Computed values

[SevenNet-l3i5 (machine-learned potential)] PtAgCuAl in Pmmm, -1.6% uniaxial strain along [010]: average volume per atom = 14.7 Å³ per atom
[r²SCAN] RuNiAgAl2 in I4mm: electronic density of states near the Fermi level (within about 0.2 eV) = 0.447 states/eV per atom
[GW (G0W0@PBE)] β-CsCl: calculated smallest valence-to-conduction band gap at the same k-point = 7.688 eV [measured: CsCl (Pm-3m): band gap 8.3 eV]
[PET-MAD-S 1.6 (machine-learned potential)] příbramite (CuSbSe2): average volume per atom = 24.2 Å³ per atom
[optB88-vdW] LuAuGe in P6_3mc, no. 186 (remark: doubtful): electronic density of states near the Fermi level (within about 0.2 eV) = 0.151 states/eV per atom
[PBEsol] Al3As2Sb in Imm2: isotropic shear modulus μ (Hill approximation) = 35.25 GPa, Young's modulus (Voigt–Reuss–Hill average) = 89.58 GPa
[r²SCAN] Ba2ZrTiO6 in Pmm2, no. 25: calculated smallest valence-to-conduction band gap at the same k-point = 3.194 eV
[PBE+D3(BJ)] W2TiMoSe8 in Pmm2, +2% biaxial strain in the (010) plane, other dimensions held: electronic density of states near the Fermi level (within about 0.4 eV) = 0.317 states/eV per atom, strain energy = 10.04 meV atom⁻¹, average in-plane normal stress (+ tensile, − compressive) = 3.981 GPa
[MACE-MPA-0+D3(BJ) (machine-learned potential)] cubic Ag2O in Pn-3m, no. 224 (remark: without LO-TO splitting): maximum zone-center phonon frequency (no LO-TO splitting) = 518 cm-1 [measured: highest zone-centre phonon 540 cm⁻¹ (powder, 300 K, far-infrared absorption)]
[PBE] CdMn3Te4 in R3m, +0.8% biaxial strain in the (0001) plane: lattice constant a = 4.598 Å, length of lattice vector c = 44.03 Å, density = 4.867 g/cc, ⟨d_NN⟩ = 2.769 Å, minimum distance from Cd to its nearest neighbors = 2.851 Å, maximum first-shell Cd–neighbour separation r_max = 2.867 Å
[PBE] Al, R-3m symmetry prior to optimization: electronic density of states near the Fermi level (within about 0.2 eV) = 0.412 states/eV per atom, ⟨v_F⟩ = 14.34 10⁵ m/s, isotropic shear modulus μ (Hill approximation) = 28.00 GPa, Young's modulus (Voigt–Reuss–Hill average) = 75.10 GPa, ΔE vs. HCP = -29.73 meV atom⁻¹ [measured: shear modulus 25.5 GPa (293 K, 99.99% purity), Young's modulus 69 GPa (bulk)]
[MACE-MPA-0 (machine-learned potential)] β-LiAl: average volume per atom = 15.9 Å³ per atom